DFT results

[DFT (LDA)] δ-Al3Ni2: D(E) averaged from about 0.2 eV below to about 0.2 eV above EF = 0.251 states/eV per atom
[DFT-PBEsol] sodium molybdate in Fd-3m, No. 227: mean atomic volume = 13.4 A^3/atom; vs experiment: volume = 13.50 Å³/atom (298 K, diffraction)
[DFT-PBEsol] TiAgMoAl5 in P4/mmm, No. 123: lowest ω_opt(Γ) (< 0 if imaginary) = 130.3 cm^-1
[PET-OMAD-S (machine-learned potential)] wurtzite InAs in P63mc: mean atomic volume = 28.3 A^3/atom; vs experiment: InAs (F-43m): volume = 27.79 Å³/atom (diffraction)
[DFT-PBE] CdZnSe2 in R3m, on the lattice of MgZnSe2: lowest ω_opt(Γ) (< 0 if imaginary) = 37.82 cm^-1
[DFT-PBEsol] YCd in Pm-3m, No. 221: mean atomic volume = 25.1 A^3/atom; vs experiment: volume = 25.72 Å³/atom (diffraction)
[DFT-r2SCAN] HfZr2N3 in P-3m1: mean atomic volume = 11.9 A^3/atom
[DFT-r2SCAN] KZnP in P63/mmc, No. 194: mean atomic volume = 24.2 A^3/atom; vs experiment: volume = 24.48 Å³/atom (diffraction)
[DFT-PBEsol] fcc potassium: resistivity ρ at 300 K = 5.2 uOhm cm; vs experiment: K (Im-3m): resistivity = 7.2 μΩ cm (295 K, residual resistivity subtracted)
[DFT-PBEsol] chalcopyrite CuInS2 in I-42d: VRH shear modulus G = 26.55 GPa, Young's modulus (Voigt–Reuss–Hill average) = 71.31 GPa, elastic stiffness c11 = 96.17 GPa, elastic stiffness c12 = 64.70 GPa, elastic stiffness c13 = 65.74 GPa, elastic stiffness c33 = 97.12 GPa
[HSE06@PBE] GaAlN2 in R-3m, +1.6% uniaxial strain along [0001]: calculated Eg = 3.42 eV
[DFT-PBEsol] Hf2TaC3 in P-3m1, No. 164: resistivity ρ at 300 K = 17.7 uOhm cm
[DFT-HSE06] YGaN2 in P3m1, No. 156: calculated Eg = 2.07 eV
[DFT-PBEsol] wurtzite silicon carbide, at 10 GPa: lattice parameter a = 3.034 Å, length of lattice vector c = 4.977 Å, D_calc = 3.357 g/cm^3, ⟨dNN⟩ = 1.857 Å, shortest Si–X distance (X in the first shell) = 1.857 Å, longest Si bond length in the first coordination shell = 1.870 Å; vs experiment: SiC (2H wurtzite, P63mc) at ambient pressure: density = 3.2 g/cm³ (single crystal, X-ray density, X-ray diffraction); SiC (2H, P63mc) at ambient pressure: a = 3.076, c = 5.058 Å
[DFT-PBEsol] hcp Hf in P63/mmc: elastic stiffness c13 = 73.97 GPa, elastic stiffness c33 = 208.6 GPa, elastic stiffness c44 = 51.93 GPa, Poisson's ratio νH in the Hill approximation = 0.290, polycrystalline longitudinal elastic wave velocity vl = 3.716 km/s, S-wave velocity of the polycrystalline material = 2.020 km/s; vs experiment: C13 = 66.1 GPa (single crystal, 300 K), C33 = 197 GPa (experimental value quoted from Landolt-Börnstein), C44 = 55.7 GPa, Poisson's ratio = 0.3 (polycrystal, 97% Hf, 2.8% Zr), longitudinal speed of sound = 3840 m/s, or 3.84 km/s (polycrystal), transverse speed of sound = 2000 m/s (hcp)
[DFT-PBEsol] delafossite CuInO2 in R-3m, at 3 GPa (remark: without LO-TO splitting): highest phonon wavenumber at q = 0 (without LO–TO splitting) = 674 cm^-1; vs experiment: CuInO2 (3-layer polytype, R-3m) at ambient pressure: highest zone-centre phonon = 678 cm⁻¹ (powder, Raman)